Relaxed structures from a DFT study of vanadium (V, which isn't a vacancy) on Ga's site in GaAs (F-43m)

They can include metastable forms and reference structures, such as a clean host or a free molecule. Learned potentials proposed many of the starting structures, and made any amorphous part.

A periodic cell (As27Ga26V, charge +2), relaxed in r2SCAN:
54
Lattice="-8.502 0 8.502 0 8.502 8.502 -8.502 8.502 0" pbc="T T T"
Ga -5.638 5.648 0.041
Ga -2.86 2.867 0.059
Ga -5.666 2.854 2.84
Ga -2.847 5.675 2.847
Ga -2.862 0.058 2.863
Ga -0.051 2.864 2.856
Ga -8.467 5.646 2.864
Ga -5.649 8.482 2.853
As -4.247 4.248 4.252
As -7.087 7.09 4.263
As -9.911 9.913 4.271
Ga -5.636 0.06 5.638
Ga -8.451 2.865 5.645
Ga -0.039 5.649 5.638
Ga -2.858 8.479 5.647
Ga -2.832 2.85 5.664
Ga -11.327 5.681 5.679
Ga -5.657 5.67 5.652
Ga -8.497 8.498 5.685
Ga -5.683 11.335 5.682
As -7.086 4.274 7.086
As -9.913 7.088 7.089
As -4.267 7.09 7.087
As -12.729 9.913 7.089
As -7.087 9.918 7.089
As -9.908 12.74 7.092
Ga -5.643 2.865 8.442
Ga -2.864 5.645 8.456
Ga -8.502 5.683 8.503
Ga -11.318 8.499 8.505
Ga -5.684 8.5 8.5
Ga -8.501 11.32 8.504
V -8.494 16.933 8.511
As -15.652 9.884 9.842
As -9.917 4.274 9.921
As -12.738 7.093 9.918
As -7.088 7.089 9.915
As -9.916 9.918 9.918
As -4.272 9.914 9.919
As -12.762 12.747 9.932
As -7.091 12.742 9.913
As -9.931 15.598 9.918
Ga -5.679 5.68 11.324
Ga -8.505 8.499 11.319
Ga -11.325 11.334 11.32
As -9.916 7.093 12.741
As -7.089 9.913 12.735
As -15.572 12.748 12.746
As -12.753 9.957 12.755
As -9.937 12.745 12.763
As -12.753 15.574 12.752
As -12.743 12.745 15.573
As -15.58 15.602 15.583
As -9.837 9.864 15.679

A periodic cell (As27Ga26V, charge +2, net moment 2 μB), relaxed in r2SCAN with forces of up to 0.15 eV/Å left:
54
Lattice="-8.502 0 8.502 0 8.502 8.502 -8.502 8.502 0" pbc="T T T"
Ga -2.849 0.006 2.845
Ga -5.669 2.857 2.838
Ga -8.504 5.673 2.843
As -7.088 7.079 4.249
As -9.927 9.913 4.247
As -4.25 4.253 4.253
Ga -5.654 0.006 5.657
Ga -8.495 2.85 5.67
Ga -2.833 2.852 5.664
Ga -11.337 5.68 5.667
Ga -5.669 5.69 5.663
Ga -8.508 8.523 5.662
As -7.083 4.255 7.081
As -9.921 7.075 7.084
As -4.254 7.079 7.085
As -12.753 9.916 7.074
As -7.088 9.908 7.088
As -9.921 12.747 7.08
Ga -11.328 2.848 8.513
Ga -5.673 2.846 8.489
Ga -14.153 5.668 8.503
Ga -8.501 5.685 8.503
Ga -2.852 5.665 8.496
Ga -11.341 8.524 8.495
Ga -5.663 8.525 8.509
Ga -8.502 11.358 8.501
V -8.49 16.941 8.513
As -9.919 4.256 9.924
As -12.751 7.079 9.919
As -7.081 7.077 9.922
As -15.591 9.904 9.91
As -9.915 9.908 9.916
As -4.25 9.917 9.93
As -12.764 12.731 9.918
As -7.082 12.746 9.924
As -9.955 15.568 9.938
Ga -8.511 2.848 11.336
Ga -11.337 5.69 11.338
Ga -5.668 5.677 11.336
Ga -14.162 8.53 11.343
Ga -8.496 8.523 11.341
Ga -11.334 11.35 11.33
As -15.584 12.733 12.745
As -9.916 7.08 12.754
As -12.748 9.922 12.758
As -7.077 9.915 12.758
As -9.923 12.73 12.762
As -12.753 15.579 12.752
Ga -8.504 5.67 14.158
Ga -11.336 8.528 14.17
Ga -14.173 11.351 14.174
As -9.901 9.891 15.611
As -12.74 12.728 15.587
As -15.557 15.567 15.562

A periodic cell (As27Ga26V, charge -2, net moment 4 μB), relaxed in r2SCAN:
54
Lattice="-8.502 0 8.502 0 8.502 8.502 -8.502 8.502 0" pbc="T T T"
As -7.085 7.074 4.236
As -9.911 9.924 4.241
As -4.251 4.248 4.251
Ga -5.678 5.668 5.677
Ga -8.496 8.497 5.655
Ga -11.332 11.328 5.673
As -7.085 4.23 7.088
As -9.919 7.083 7.086
As -4.234 7.075 7.083
As -12.765 9.923 7.093
As -7.079 9.919 7.082
As -9.921 12.761 7.082
V -8.497 0.074 8.505
Ga -8.501 5.654 8.503
Ga -11.35 8.497 8.508
Ga -5.651 8.498 8.497
Ga -8.502 11.345 8.502
Ga -11.314 14.178 8.539
Ga -14.175 11.331 8.553
As -9.916 4.229 9.919
As -12.77 7.075 9.919
As -7.082 7.085 9.921
As -9.923 9.919 9.925
As -4.235 9.924 9.914
As -12.751 12.761 9.925
As -7.083 12.764 9.921
As -9.883 15.599 9.883
As -15.559 9.924 9.953
Ga -11.328 5.668 11.325
Ga -14.174 8.532 11.336
Ga -16.953 11.333 11.334
Ga -5.673 11.33 11.329
Ga -14.159 14.163 11.346
Ga -8.542 14.178 11.315
Ga -11.305 16.975 11.31
Ga -8.507 8.497 11.351
Ga -11.35 11.34 11.352
As -9.92 7.074 12.767
As -12.755 9.918 12.752
As -7.09 9.925 12.766
As -15.579 12.761 12.755
As -9.923 12.756 12.754
As -12.751 15.606 12.755
Ga -11.336 8.535 14.166
Ga -14.154 11.34 14.156
Ga -8.552 11.331 14.179
Ga -16.967 14.177 14.19
Ga -11.344 14.159 14.162
Ga -14.198 16.975 14.198
As -9.946 9.918 15.556
As -12.751 12.757 15.585
As -15.625 15.598 15.619
Ga -11.325 11.33 16.952
Ga -14.193 14.179 16.964

A periodic cell (As27Ga26V, charge -1, net moment 3 μB), relaxed in r2SCAN:
54
Lattice="-8.502 0 8.502 0 8.502 8.502 -8.502 8.502 0" pbc="T T T"
As -9.917 9.921 4.249
As -4.25 4.25 4.253
As -7.08 7.082 4.25
Ga -5.676 5.664 5.675
Ga -8.499 8.502 5.663
Ga -11.332 11.338 5.672
As -7.086 4.231 7.086
As -9.915 7.084 7.088
As -4.249 7.08 7.083
As -12.755 9.921 7.087
As -7.084 9.922 7.088
As -9.919 12.765 7.085
V -8.521 0.079 8.485
Ga -8.502 5.655 8.501
Ga -11.341 8.502 8.505
Ga -5.662 8.502 8.5
Ga -14.172 11.324 8.53
Ga -8.5 11.35 8.504
Ga -11.324 14.186 8.526
As -9.915 4.231 9.919
As -12.754 7.082 9.925
As -7.088 7.084 9.917
As -9.917 9.922 9.919
As -4.244 9.917 9.921
As -12.751 12.755 9.92
As -7.08 12.763 9.926
As -9.891 15.597 9.909
As -15.548 9.896 9.96
Ga -11.329 5.663 11.328
Ga -8.504 8.503 11.341
Ga -16.974 11.325 11.337
Ga -11.34 11.339 11.342
Ga -5.668 11.334 11.333
Ga -14.168 14.167 11.337
Ga -8.523 14.179 11.334
Ga -11.321 16.984 11.327
Ga -14.15 8.515 11.357
As -9.92 7.079 12.754
As -12.751 9.925 12.754
As -7.082 9.919 12.758
As -15.584 12.755 12.756
As -9.922 12.755 12.752
As -12.751 15.587 12.756
Ga -11.36 8.508 14.144
Ga -14.164 11.339 14.167
Ga -8.528 11.332 14.16
Ga -16.978 14.187 14.182
Ga -11.335 14.163 14.171
Ga -14.18 16.985 14.185
As -9.981 9.93 15.521
As -12.753 12.755 15.586
As -15.596 15.598 15.617
Ga -11.342 11.332 16.978
Ga -14.173 14.179 16.986

A periodic cell (As27Ga26V, charge +1, net moment 1 μB), relaxed in r2SCAN:
54
Lattice="-8.502 0 8.502 0 8.502 8.502 -8.502 8.502 0" pbc="T T T"
Ga -2.843 0.007 2.841
Ga -5.67 2.848 2.835
Ga -8.506 5.667 2.845
As -7.085 7.087 4.249
As -9.92 9.919 4.249
As -4.25 4.253 4.252
Ga -5.661 0.007 5.661
Ga -8.506 2.839 5.678
Ga -2.833 2.845 5.667
Ga -11.335 5.675 5.668
Ga -5.67 5.684 5.666
Ga -8.505 8.518 5.665
As -7.085 4.255 7.084
As -9.92 7.081 7.084
As -4.252 7.087 7.083
As -12.752 9.919 7.082
As -7.085 9.914 7.086
As -9.918 12.749 7.085
Ga -11.325 2.839 8.503
Ga -5.675 2.839 8.498
Ga -14.155 5.665 8.503
Ga -8.501 5.682 8.502
Ga -2.85 5.664 8.497
Ga -11.338 8.518 8.498
Ga -5.665 8.518 8.505
Ga -8.502 11.348 8.501
V -8.493 16.934 8.511
As -9.917 4.255 9.921
As -12.752 7.086 9.921
As -7.082 7.082 9.921
As -15.596 9.911 9.905
As -9.918 9.914 9.919
As -4.251 9.921 9.923
As -12.761 12.738 9.916
As -7.085 12.75 9.92
As -9.949 15.563 9.94
Ga -8.5 2.839 11.329
Ga -11.335 5.684 11.337
Ga -5.669 5.674 11.335
Ga -14.167 8.533 11.337
Ga -8.499 8.517 11.339
Ga -11.334 11.347 11.334
As -15.587 12.739 12.745
As -9.918 7.087 12.755
As -12.749 9.923 12.757
As -7.083 9.92 12.756
As -9.918 12.738 12.763
As -12.753 15.587 12.753
Ga -8.502 5.665 14.158
Ga -11.331 8.532 14.175
Ga -14.17 11.347 14.172
As -9.899 9.902 15.611
As -12.741 12.737 15.591
As -15.561 15.563 15.563

A periodic cell (As64Ga63V, net moment 2 μB), relaxed in r2SCAN:
128
Lattice="-11.336 0 11.336 0 11.336 11.336 -11.336 11.336 0" pbc="T T T"
Ga -5.672 5.67 0.002
Ga -8.494 8.495 0.001
Ga -2.838 -0.001 2.838
Ga -5.669 2.834 2.837
Ga 0.002 2.837 2.837
Ga -8.501 5.669 2.835
Ga -2.834 5.67 2.834
Ga -11.335 8.495 2.842
Ga -5.667 8.501 2.833
Ga -8.497 11.338 2.839
As -4.251 4.253 4.251
As -7.085 7.086 4.251
As -9.919 9.92 4.256
As -12.755 12.754 4.253
Ga -8.499 2.834 5.668
Ga -2.837 2.834 5.668
Ga -11.334 5.67 5.664
Ga -5.668 5.67 5.668
Ga -0.001 5.67 5.672
Ga -14.172 8.504 5.672
Ga -8.503 8.501 5.669
Ga -2.833 8.501 5.667
Ga -11.337 11.338 5.669
Ga -5.669 11.332 5.668
Ga -8.505 14.17 5.668
As -7.085 4.253 7.084
As -9.922 7.084 7.086
As -4.251 7.086 7.084
As -12.753 9.92 7.085
As -7.086 9.918 7.086
As -15.589 12.75 7.083
As -9.919 12.754 7.087
As -12.755 15.586 7.084
Ga -8.498 -0.001 8.498
Ga -11.337 2.836 8.499
Ga -5.668 2.835 8.499
Ga -14.167 5.668 8.506
Ga -8.501 5.67 8.502
Ga -2.835 5.669 8.501
Ga -16.999 8.503 8.5
Ga -11.336 8.504 8.502
Ga -5.67 8.5 8.502
Ga 0 8.496 8.495
Ga -14.171 11.337 8.501
Ga -8.503 11.336 8.503
Ga -2.838 11.339 8.499
Ga -11.337 14.171 8.502
Ga -5.668 14.169 8.506
Ga -8.5 16.998 8.5
As -9.92 4.254 9.919
As -12.752 7.088 9.919
As -7.086 7.084 9.922
As -15.586 9.92 9.918
As -9.92 9.92 9.92
As -4.256 9.92 9.918
As -18.418 12.753 9.917
As -12.754 12.753 9.918
As -7.088 12.754 9.919
As -15.588 15.586 9.917
As -9.918 15.585 9.918
As -12.752 18.417 9.918
Ga -8.499 2.837 11.335
Ga -11.337 5.67 11.336
Ga -5.664 5.669 11.334
Ga -14.17 8.504 11.336
Ga -8.503 8.504 11.337
Ga -2.842 8.495 11.334
Ga -17.001 11.338 11.336
Ga -11.336 11.339 11.336
Ga -5.669 11.338 11.336
Ga -14.17 14.171 11.334
Ga -8.502 14.171 11.337
Ga -2.837 14.171 11.335
Ga -11.336 17.001 11.336
V -11.335 22.66 11.338
As -12.753 4.252 12.753
As -15.585 7.084 12.75
As -9.92 7.087 12.752
As -18.416 9.921 12.753
As -12.751 9.92 12.751
As -7.085 9.921 12.752
As -21.252 12.754 12.755
As -15.584 12.754 12.753
As -9.918 12.753 12.754
As -4.254 12.754 12.755
As -18.418 15.591 12.75
As -12.754 15.585 12.754
As -7.084 15.586 12.755
As -15.589 18.421 12.759
As -9.919 18.416 12.752
As -12.76 21.242 12.761
Ga -8.505 5.669 14.167
Ga -11.336 8.504 14.17
Ga -5.673 8.503 14.171
Ga -14.169 11.336 14.169
Ga -8.501 11.337 14.17
Ga -17.003 14.171 14.167
Ga -11.335 14.171 14.17
Ga -14.173 16.998 14.171
As -12.749 7.084 15.586
As -15.586 9.918 15.586
As -9.919 9.921 15.586
As -7.083 12.749 15.589
As -18.417 12.756 15.59
As -12.752 12.754 15.584
As -21.257 15.592 15.589
As -15.589 15.583 15.591
As -9.917 15.586 15.588
As -18.423 18.418 15.585
As -12.761 18.42 15.588
As -15.588 21.252 15.587
Ga -8.501 8.504 17
Ga -11.336 11.338 17.003
Ga -14.166 14.169 17.004
Ga -17.004 17.004 17.004
Ga -17.004 22.668 17.004
As -12.754 9.921 18.417
As -15.591 12.755 18.417
As -9.917 12.753 18.418
As -18.417 15.582 18.418
As -12.75 15.592 18.418
As -21.248 18.42 18.42
As -15.585 18.416 18.422
As -18.42 21.252 18.42
As -18.419 18.42 21.248
As -21.247 21.244 21.249
As -12.753 12.752 21.254
As -15.59 15.592 21.258

A periodic cell (As64Ga63V, charge -1, net moment 3 μB), relaxed in r2SCAN:
128
Lattice="-11.336 0 11.336 0 11.336 11.336 -11.336 11.336 0" pbc="T T T"
Ga -5.675 5.673 0.001
Ga -2.823 5.649 2.824
As -9.913 9.917 4.248
As -12.749 12.747 4.241
As -4.249 4.247 4.252
As -7.085 7.085 4.251
Ga -5.668 -0.001 5.669
Ga -11.336 5.673 5.662
Ga -5.668 5.667 5.667
Ga -8.509 8.501 5.669
Ga -11.332 11.334 5.661
Ga -5.669 11.334 5.667
Ga -14.161 14.161 5.662
Ga -11.334 17.008 5.675
As -7.084 4.247 7.086
As -9.916 7.078 7.091
As -4.25 7.083 7.086
As -12.753 9.918 7.083
As -7.085 9.912 7.087
As -15.586 12.755 7.086
As -9.919 12.754 7.085
As -12.756 15.587 7.087
Ga -8.512 5.649 8.513
Ga -11.338 8.498 8.501
Ga -5.666 8.5 8.51
Ga -14.171 11.334 8.501
Ga -8.501 11.336 8.5
Ga -17.01 14.162 8.51
Ga -11.334 14.174 8.502
Ga -14.161 17.014 8.511
As -9.922 4.226 9.929
As -12.753 7.079 9.919
As -7.09 7.078 9.918
As -15.589 9.918 9.919
As -9.919 9.917 9.918
As -4.246 9.915 9.92
As -18.43 12.748 9.923
As -12.753 12.754 9.919
As -7.085 12.754 9.918
As -15.585 15.587 9.916
As -9.92 15.593 9.92
As -12.75 18.437 9.922
Ga -11.337 5.654 11.336
Ga -14.172 8.498 11.334
Ga -8.502 8.498 11.338
Ga -17.012 11.334 11.34
Ga -11.336 11.336 11.337
Ga -5.663 11.335 11.334
Ga -14.17 14.173 11.338
Ga -8.501 14.175 11.334
Ga -16.998 17.008 11.338
Ga -11.334 17.02 11.338
Ga -19.845 14.146 11.376
Ga -14.144 19.865 11.368
As -18.413 15.593 12.75
As -15.582 18.426 12.747
As -12.702 21.269 12.745
As -12.742 4.226 12.75
As -15.581 7.078 12.756
As -9.919 7.078 12.753
As -18.424 9.917 12.759
As -12.754 9.917 12.753
As -7.084 9.917 12.753
As -21.226 12.704 12.781
As -4.244 12.744 12.755
As -15.587 12.754 12.753
As -9.918 12.755 12.754
As -12.752 15.593 12.752
As -7.086 15.587 12.757
As -9.917 18.433 12.755
Ga -17.004 8.501 14.164
Ga -11.335 8.498 14.17
Ga -14.173 11.336 14.171
Ga -8.501 11.334 14.171
Ga -19.813 11.352 14.195
Ga -22.631 14.145 14.163
Ga -17.003 14.174 14.173
Ga -11.338 14.175 14.171
Ga -5.662 14.163 14.164
Ga -19.835 16.999 14.174
Ga -14.169 17.013 14.171
Ga -8.508 17.011 14.164
Ga -16.998 19.837 14.171
Ga -11.355 19.845 14.17
Ga -14.149 22.637 14.154
As -12.754 7.078 15.582
As -15.585 9.912 15.587
As -9.919 9.917 15.588
As -18.401 12.758 15.607
As -12.754 12.754 15.586
As -7.085 12.755 15.586
As -21.259 15.594 15.595
As -15.586 15.594 15.582
As -9.915 15.587 15.586
As -18.421 18.424 15.586
As -12.75 18.417 15.593
As -15.588 21.259 15.59
Ga -14.163 8.5 17.005
Ga -11.338 11.335 17.009
Ga -19.835 14.174 17.005
Ga -14.174 14.175 17.001
Ga -8.507 14.163 17.01
Ga -17.005 17.006 17.004
Ga -19.837 19.837 17.01
Ga -14.171 19.836 17
As -12.752 9.915 18.425
As -9.917 12.745 18.427
As -15.608 12.756 18.398
As -18.425 15.594 18.422
As -12.755 15.606 18.401
As -21.261 18.427 18.426
As -15.589 18.426 18.419
As -18.419 21.259 18.42
Ga -14.205 11.341 19.804
Ga -17.006 14.174 19.834
Ga -11.356 14.181 19.814
Ga -19.837 17.013 19.839
Ga -14.175 17.004 19.833
Ga -17.009 19.836 19.838
Ga -22.641 19.865 19.865
Ga -19.854 22.638 19.859
As -12.86 12.825 21.153
As -15.607 15.607 21.252
As -18.414 18.416 21.258
As -21.259 21.266 21.306
V -11.403 11.453 22.602
Ga -14.198 14.184 22.654
Ga -19.837 19.843 22.655

A periodic cell (As27Ga26V, net moment 2 μB), relaxed in HSE06:
54
Lattice="-8.502 0 8.502 0 8.502 8.502 -8.502 8.502 0" pbc="T T T"
Ga -2.841 0.017 2.839
Ga -5.67 2.841 2.833
Ga -8.506 5.66 2.85
As -7.082 7.095 4.244
As -4.251 4.259 4.252
As -9.916 9.926 4.252
Ga -5.662 0.017 5.662
Ga -8.507 2.828 5.683
Ga -2.832 2.842 5.667
Ga -11.335 5.666 5.669
Ga -5.67 5.68 5.666
Ga -8.501 8.503 5.666
As -7.083 4.258 7.08
As -9.919 7.087 7.085
As -4.247 7.096 7.08
As -12.749 9.926 7.086
As -7.084 9.923 7.085
As -9.917 12.76 7.086
Ga -11.322 2.829 8.502
Ga -5.678 2.833 8.498
Ga -14.153 5.66 8.502
Ga -8.502 5.669 8.501
Ga -2.85 5.663 8.498
Ga -11.337 8.504 8.502
Ga -5.668 8.503 8.502
Ga -8.502 11.34 8.502
V -8.492 16.923 8.511
As -9.921 4.259 9.922
As -12.757 7.094 9.923
As -7.085 7.087 9.921
As -15.603 9.917 9.901
As -9.919 9.924 9.92
As -4.253 9.927 9.917
As -12.761 12.744 9.913
As -7.086 12.761 9.919
As -9.949 15.564 9.945
Ga -8.502 2.834 11.325
Ga -11.336 5.679 11.337
Ga -5.669 5.667 11.335
Ga -14.171 8.53 11.333
Ga -8.502 8.505 11.338
Ga -11.336 11.34 11.336
As -15.592 12.745 12.745
As -9.922 7.095 12.759
As -12.75 9.927 12.756
As -7.087 9.928 12.754
As -9.914 12.742 12.764
As -12.752 15.594 12.754
Ga -8.502 5.663 14.155
Ga -11.329 8.53 14.177
Ga -14.169 11.34 14.17
As -9.895 9.907 15.614
As -12.741 12.742 15.594
As -15.557 15.564 15.56

A periodic cell (As27Ga26V, charge -1, net moment 3 μB), relaxed in HSE06:
54
Lattice="-8.502 0 8.502 0 8.502 8.502 -8.502 8.502 0" pbc="T T T"
As -7.082 7.078 4.25
As -9.921 9.92 4.247
As -4.249 4.249 4.251
Ga -5.676 5.661 5.678
Ga -8.5 8.501 5.662
Ga -11.328 11.338 5.676
As -7.086 4.228 7.089
As -9.919 7.081 7.086
As -4.247 7.076 7.088
As -12.756 9.92 7.083
As -7.083 9.924 7.085
As -9.916 12.77 7.087
V -8.523 0.095 8.484
Ga -8.502 5.653 8.502
Ga -11.342 8.501 8.504
Ga -5.661 8.502 8.501
Ga -14.172 11.318 8.535
Ga -8.5 11.351 8.504
Ga -11.319 14.188 8.534
As -9.915 4.227 9.919
As -12.753 7.077 9.922
As -7.082 7.08 9.92
As -9.918 9.924 9.921
As -4.242 9.917 9.925
As -12.753 12.755 9.911
As -7.081 12.768 9.923
As -9.895 15.598 9.908
As -15.537 9.905 9.971
Ga -11.324 5.662 11.328
Ga -8.502 8.501 11.341
Ga -16.97 11.319 11.335
Ga -11.341 11.343 11.342
Ga -5.673 11.333 11.331
Ga -14.163 14.164 11.343
Ga -8.528 14.185 11.326
Ga -11.316 16.977 11.321
Ga -14.151 8.51 11.355
As -9.915 7.077 12.758
As -12.753 9.919 12.753
As -7.08 9.915 12.761
As -15.593 12.755 12.754
As -9.912 12.759 12.751
As -12.751 15.602 12.754
Ga -11.36 8.504 14.146
Ga -14.163 11.343 14.166
Ga -8.529 11.329 14.161
Ga -16.97 14.188 14.187
Ga -11.341 14.163 14.166
Ga -14.184 16.976 14.19
As -9.994 9.941 15.506
As -12.754 12.759 15.597
As -15.599 15.6 15.613
Ga -11.342 11.327 16.975
Ga -14.181 14.186 16.978

A periodic cell (As27Ga26V, charge +2), relaxed in HSE06:
54
Lattice="-8.502 0 8.502 0 8.502 8.502 -8.502 8.502 0" pbc="T T T"
Ga -5.642 5.651 0.049
Ga -2.852 2.859 0.059
Ga -5.665 2.85 2.838
Ga -2.842 5.671 2.843
Ga -5.659 8.487 2.842
Ga -2.866 0.073 2.866
Ga -0.054 2.858 2.851
Ga -8.461 5.652 2.86
As -4.251 4.255 4.253
As -7.082 7.096 4.259
As -9.906 9.915 4.275
Ga -5.635 0.075 5.635
Ga -0.048 5.651 5.64
Ga -2.834 2.848 5.662
Ga -8.453 2.855 5.654
Ga -11.324 5.676 5.68
Ga -5.662 5.672 5.658
Ga -8.494 8.496 5.687
Ga -2.844 8.485 5.658
Ga -5.679 11.33 5.679
As -7.09 4.271 7.088
As -9.917 7.089 7.088
As -4.263 7.098 7.081
As -12.725 9.917 7.093
As -7.085 9.92 7.086
As -9.91 12.738 7.092
Ga -5.649 2.859 8.441
Ga -2.862 5.65 8.448
Ga -8.501 5.688 8.501
Ga -11.317 8.498 8.508
Ga -5.687 8.498 8.497
Ga -8.5 11.318 8.503
V -8.491 16.912 8.512
As -15.671 9.875 9.826
As -9.912 4.274 9.915
As -12.741 7.096 9.924
As -7.088 7.089 9.918
As -9.918 9.922 9.919
As -4.275 9.916 9.91
As -12.757 12.746 9.928
As -7.092 12.741 9.915
As -9.935 15.609 9.92
Ga -5.679 5.677 11.323
Ga -8.508 8.5 11.319
Ga -11.326 11.328 11.326
As -9.921 7.097 12.743
As -7.095 9.919 12.731
As -15.577 12.748 12.749
As -12.753 9.941 12.754
As -9.929 12.745 12.758
As -12.751 15.574 12.754
As -12.747 12.747 15.579
As -15.577 15.609 15.579
As -9.82 9.851 15.7

A periodic cell (As27Ga26V, charge +2, net moment 2 μB), relaxed in HSE06:
54
Lattice="-8.502 0 8.502 0 8.502 8.502 -8.502 8.502 0" pbc="T T T"
Ga -2.826 2.84 0.025
Ga -5.634 5.654 0.028
Ga -0.028 2.848 2.838
Ga -5.673 2.858 2.842
Ga -8.484 5.671 2.845
Ga -2.868 0.049 2.861
As -4.252 4.259 4.253
As -7.087 7.093 4.253
As -9.913 9.915 4.264
Ga -5.637 0.048 5.642
Ga -8.48 2.844 5.667
Ga -2.828 2.857 5.659
Ga -11.332 5.672 5.675
Ga -5.675 5.683 5.663
Ga -0.023 5.667 5.653
Ga -8.503 8.514 5.679
Ga -5.667 11.343 5.675
As -7.091 4.258 7.088
As -9.923 7.077 7.084
As -4.266 7.09 7.077
As -12.731 9.926 7.081
As -7.083 9.912 7.086
As -9.913 12.743 7.09
Ga -5.67 2.842 8.474
Ga -8.501 5.692 8.501
Ga -2.869 5.655 8.469
Ga -11.329 8.518 8.499
Ga -5.675 8.516 8.505
Ga -8.501 11.339 8.502
V -8.489 16.901 8.513
As -9.913 4.261 9.915
As -12.736 7.087 9.925
As -7.082 7.078 9.922
As -15.611 9.895 9.878
As -9.919 9.913 9.918
As -4.271 9.926 9.921
As -12.761 12.734 9.916
As -7.091 12.743 9.915
As -9.985 15.583 9.931
Ga -11.33 5.682 11.342
Ga -5.671 5.673 11.329
Ga -14.166 8.516 11.336
Ga -8.5 8.516 11.326
Ga -11.336 11.342 11.33
As -9.916 7.094 12.749
As -7.09 9.917 12.742
As -12.751 9.917 12.756
As -15.58 12.74 12.753
As -9.924 12.739 12.753
As -12.752 15.572 12.754
Ga -11.333 8.517 14.173
As -9.884 9.877 15.646
As -12.741 12.733 15.591
As -15.528 15.577 15.569

A periodic cell (As27Ga26V, charge -2, net moment 4 μB), relaxed in HSE06:
54
Lattice="-8.502 0 8.502 0 8.502 8.502 -8.502 8.502 0" pbc="T T T"
As -7.09 7.076 4.23
As -9.918 9.921 4.234
As -4.251 4.249 4.251
Ga -5.677 5.676 5.675
Ga -8.499 8.499 5.653
Ga -11.329 11.328 5.676
As -7.083 4.233 7.084
As -9.921 7.081 7.083
As -4.231 7.077 7.087
As -12.771 9.921 7.086
As -7.078 9.921 7.081
As -9.92 12.769 7.084
V -8.495 0.071 8.508
Ga -8.501 5.653 8.503
Ga -11.353 8.499 8.505
Ga -5.65 8.499 8.5
Ga -8.502 11.348 8.502
Ga -11.31 14.184 8.548
Ga -14.181 11.329 8.552
As -9.92 4.234 9.921
As -12.775 7.077 9.915
As -7.08 7.082 9.924
As -9.924 9.921 9.925
As -4.231 9.921 9.921
As -12.754 12.758 9.915
As -7.085 12.772 9.919
As -9.882 15.593 9.883
As -15.558 9.935 9.952
Ga -11.33 5.676 11.326
Ga -14.182 8.535 11.327
Ga -16.956 11.33 11.328
Ga -5.677 11.33 11.326
Ga -14.156 14.161 11.349
Ga -8.551 14.182 11.311
Ga -11.3 16.958 11.302
Ga -8.504 8.5 11.352
Ga -11.352 11.341 11.355
As -9.916 7.076 12.771
As -12.751 9.903 12.755
As -7.083 9.921 12.771
As -15.589 12.757 12.751
As -9.915 12.753 12.758
As -12.751 15.615 12.755
Ga -11.323 8.535 14.179
Ga -14.151 11.342 14.154
Ga -8.551 11.325 14.183
Ga -16.959 14.182 14.194
Ga -11.348 14.157 14.159
Ga -14.204 16.957 14.204
As -9.942 9.926 15.56
As -12.748 12.754 15.593
As -15.626 15.592 15.619
Ga -11.32 11.325 16.954
Ga -14.197 14.183 16.954

A periodic cell (As27Ga26V, charge +2, net moment 2 μB), relaxed in HSE06 with forces of up to 0.11 eV/Å left:
54
Lattice="-8.502 0 8.502 0 8.502 8.502 -8.502 8.502 0" pbc="T T T"
Ga -5.67 2.859 2.835
Ga -8.515 5.673 2.845
As -7.086 7.077 4.241
As -9.931 9.916 4.244
As -4.25 4.253 4.253
Ga -8.502 2.844 5.674
Ga -2.831 2.853 5.667
Ga -11.338 5.677 5.666
Ga -5.673 5.694 5.665
Ga -14.156 8.503 5.658
Ga -8.508 8.526 5.656
As -7.08 4.245 7.079
As -9.92 7.073 7.083
As -4.249 7.075 7.082
As -12.755 9.918 7.071
As -7.087 9.907 7.088
As -9.922 12.754 7.079
Ga -11.324 2.841 8.505
Ga -5.676 2.84 8.498
Ga -14.154 5.671 8.493
Ga -8.501 5.68 8.503
Ga -2.85 5.67 8.506
Ga -11.346 8.526 8.495
Ga -5.657 8.526 8.509
Ga -8.503 11.365 8.501
V -8.492 16.933 8.512
As -9.922 4.245 9.927
As -12.756 7.075 9.922
As -7.082 7.074 9.923
As -15.588 9.923 9.918
As -9.916 9.907 9.917
As -4.248 9.919 9.933
As -12.763 12.728 9.913
As -7.083 12.753 9.924
As -9.96 15.556 9.952
Ga -8.503 2.843 11.332
Ga -11.333 5.694 11.337
Ga -5.667 5.674 11.338
Ga -14.168 8.542 11.335
Ga -8.496 8.526 11.348
Ga -2.848 8.503 11.346
Ga -11.337 11.354 11.334
As -15.589 12.73 12.745
As -9.918 7.078 12.762
As -12.75 9.912 12.757
As -7.072 9.918 12.76
As -9.918 12.726 12.763
As -12.753 15.577 12.753
Ga -8.493 5.672 14.159
Ga -11.331 8.541 14.178
Ga -14.17 11.354 14.171
As -9.907 9.914 15.598
As -12.74 12.725 15.592
As -15.548 15.556 15.551

A periodic cell (As27Ga26V, charge -1, net moment 3 μB), relaxed in DD-RSH-CAM:
54
Lattice="-8.502 0 8.502 0 8.502 8.502 -8.502 8.502 0" pbc="T T T"
As -9.922 9.92 4.246
As -4.249 4.249 4.251
As -7.083 7.077 4.251
Ga -2.863 8.499 5.639
Ga -5.676 5.66 5.678
Ga -8.501 8.502 5.662
Ga -11.328 11.337 5.675
As -7.085 4.227 7.09
As -9.918 7.082 7.086
As -4.248 7.074 7.089
As -12.757 9.92 7.081
As -7.084 9.923 7.086
As -9.917 12.77 7.086
V -8.528 0.107 8.479
Ga -8.502 5.653 8.502
Ga -11.343 8.502 8.503
Ga -5.661 8.502 8.502
Ga -14.168 11.32 8.535
Ga -8.5 11.352 8.503
Ga -11.32 14.184 8.535
As -9.913 4.226 9.919
As -12.752 7.076 9.922
As -7.083 7.081 9.919
As -9.918 9.923 9.92
As -4.242 9.916 9.927
As -12.753 12.756 9.913
As -7.08 12.767 9.923
As -9.904 15.587 9.918
As -15.524 9.919 9.983
Ga -11.324 5.661 11.328
Ga -8.502 8.501 11.342
Ga -16.97 11.321 11.339
Ga -11.339 11.343 11.34
Ga -5.673 11.332 11.332
Ga -14.164 14.166 11.342
Ga -8.528 14.181 11.328
Ga -11.318 16.973 11.324
Ga -14.147 8.507 11.358
As -9.913 7.075 12.758
As -12.753 9.922 12.753
As -7.077 9.914 12.762
As -15.592 12.756 12.755
As -9.913 12.76 12.751
As -12.752 15.599 12.754
Ga -14.165 11.343 14.168
Ga -8.526 11.334 14.156
Ga -16.968 14.185 14.186
Ga -11.341 14.165 14.166
Ga -14.182 16.972 14.189
As -10.012 9.961 15.489
As -12.754 12.759 15.595
As -15.588 15.589 15.605
Ga -11.346 11.332 16.978
Ga -14.178 14.182 16.979
